| crystal | symmetry | system | expt. | method | remark | volume [Å³/atom] |
|---|---|---|---|---|---|---|
| YTaO4 | I-4m2 | - | YTaO4 (P2/c): volume = 12.22 Å³/atom (diffraction) | MACE-MPA-0 (machine-learned potential) | - | 15 |
| Ba2AgN | R3m | - | - | DFT (r2SCAN) | - | 29 |
| Sc3GeC | Pm-3m | - | - | hybrid DFT (HSE06) | - | 17 |
| Si4C3Ge | I-42m | - | - | DFT-PBEsol | - | 13 |
| NiPd2Ta | P4/mmm | -1.2% biaxial strain in the (001) plane | - | vdW-DF2 | - | 16 |
| Ti2Ir | I4/mcm | - | - | DFT-PBEsol | - | 16 |
| Sn4Mg2NaKO10F2 | C2/m | - | - | DFT-PBEsol | - | 16 |
| Cu2AgHf3 | P4/mmm | - | - | TM | - | 17 |
| Cd6Te5Se | Cm | - | - | DFT (r2SCAN) | - | 34 |
| Mg2SnTl2Te4 | C2/m | - | - | DFT-PBEsol | - | 32 |
| AlRuSr2O6 | Fm-3m | - | - | DFT-PBEsol | not the ground state | 11 |
| NiCu2 | Cmcm | - | - | DFT-PBEsol | - | 11 |
| SrGeSe2 | Cm | - | - | vdW-DF-C09 | - | 28 |
| α-cristobalite SiO2 | P4_12_12 | +2% uniaxial strain along [001] | unstrained SiO2 (P41212): volume = 14.35 Å³/atom (diffraction) | DFT (r2SCAN) | - | 15 |
| Al2V3Ti3C4 | P-3m1 | - | - | DFT-PBEsol | - | 12 |
| PdSrH6 | R-3m | - | - | PET-MAD-S 1.6 (machine-learned potential) | - | 10 |
| Ag2CdZrS4 | I-42m | -1.5% biaxial strain in the (100) plane | - | mBEEF | - | 25 |
| MnRuNiAl | F-43m | +0.75% uniaxial strain along [001] | - | SevenNet-0 (machine-learned potential) | - | 13 |
| In4Ag4Ti3Zr | P-43m | - | - | hybrid DFT (HSE06) | - | 21 |
| Al2SSe2 | Cm | - | - | DFT (LDA) | - | 23 |
| Cd2Ir3Zr2 | R-3m | - | - | hybrid DFT (HSE06) | - | 19 |
| Zn3Cu2 | R-3m | - | - | DFT (r2SCAN) | - | 13 |
| AlCsTe2 | I4/mcm | - | - | DFT (LDA) | - | 34 |
| La3Cs3S3Te2Se | Cm | - | - | r²SCAN+SOC | - | 37 |
| Au4Pt5 | I4/mmm | - | - | BEEF-vdW | - | 17 |
| GaK2H5 | P4/mmm | - | - | DFT (LDA) | - | 14 |
| Cd2KCsSPo2 | Cm | - | - | r²SCANh | - | 37 |
| Al8Si | I4/mmm | - | - | PET-MAD-S 1.6 (machine-learned potential) | - | 16 |
| CdZnBeS2Se | P2_1 | - | - | DFT (r2SCAN) | - | 20 |
| Heusler Pd2MgSb | - | - | - | r²SCAN-L | - | 17 |
| trigonal NbLiO3 | - | - | volume = 10.55 Å³/atom (diffraction) | DFT (r2SCAN) | - | 11 |
| L12 Pt3Hf | - | - | Pt3Hf (P63/mmc): volume = 15.83 Å³/atom (diffraction) | MS-PBEl | - | 16 |